DFT results

Na2PtCrF7 (Cc) | PBE+U | energy of formation: -2.46 eV/atom
Li2TaNbO6 (C2) | PBE (remark: doubtful: it includes the strain energy of another functional's geometry) | energy of formation: -2.59 eV/atom
CdNiO2 (R-3m) | PBE | largest spin moment on one atom: 1.505 μB
HgZnS2 (Cm), +0.8% biaxial strain in the (001) plane | PBE | hole mass (harmonic mean over directions): 0.173 m_e | energy relative to the unstrained cell: 0.697 meV/atom | mean in-plane stress, positive in tension: 0.614 GPa
La3AgGeS7 (P63), -1% biaxial strain in the (0001) plane | PBE | volume: 23.2 Å³/atom
boron nitride (F-43m) | PET-OMat-S (machine-learned potential) (remark: doubtful: it includes the strain energy of another functional's geometry) | energy relative to the P63/mmc structure: 34.36 meV/atom
Sr2HfTiO6 (I4/m) | PBEsol | static permittivity: 57.7; vs experiment: SrHf0.5Ti0.5O3 (alloy): static permittivity = 62.8 (epitaxial film, grown at 750 °C)
PbCdS2 (P4/mmm), at 1.5 GPa | SCAN | density of states within about 0.2 eV of the Fermi level: 0.102 states/eV per atom
lead(II) titanate (Amm2), on the lattice of BaTiO3 | PBEsol (remark: without LO-TO splitting) | top optical phonon: 569 cm-1; vs experiment: unstrained PbTiO3 (tetragonal perovskite, P4mm): highest zone-centre phonon = 626.8 cm⁻¹ (ceramic, 300 K, unpolarised Raman)
Li4PtPdF12 (R-3m) | PBE0@PBE | theoretical band gap: 4.54 eV
Tl6SiGeF14 (Cmmm), +2.4% biaxial strain in the (100) plane, other dimensions held | PET-OMat-S (machine-learned potential) | energy relative to the unstrained cell: 4.017 meV/atom | mean in-plane stress, positive in tension: 1.369 GPa
Sc3In2N5 (C2/m) | PBEsol | volume: 11.8 Å³/atom
Bi2Te3-type indium sesquitelluride, -1.2% biaxial strain in the (0001) plane | PBE+D3(BJ) | lattice constant a: 4.234 Å | lattice constant c: 28.62 Å | density: 6.865 g/cm³ | mean distance to the nearest neighbour: 2.938 Å | shortest distance from Te to its first shell of neighbours: 2.894 Å | longest distance from Te to its first shell of neighbours: 3.116 Å; vs experiment: In2Te3 (tetradymite type, R-3m): a = 4.27, c = 29.65 Å (high-pressure phase); unstrained In2Te3 (β, sphalerite, F-43m): density = 5.73 g/cm³
germanium(II) selenide, two-dimensional structure, +2% biaxial strain in its plane | PBE | energy relative to the unstrained cell: 4.589 meV/atom | mean in-plane stress, positive in tension: 0.905 N/m
Ge2Al2Te5 (P-3m1), -1.2% biaxial strain in the (0001) plane | LDA (remark: doubtful) | density of states within about 0.2 eV of the Fermi level: 0.159 states/eV per atom
TaHf5CN5 (P3m1) | PBEsol | energy of formation: -1.62 eV/atom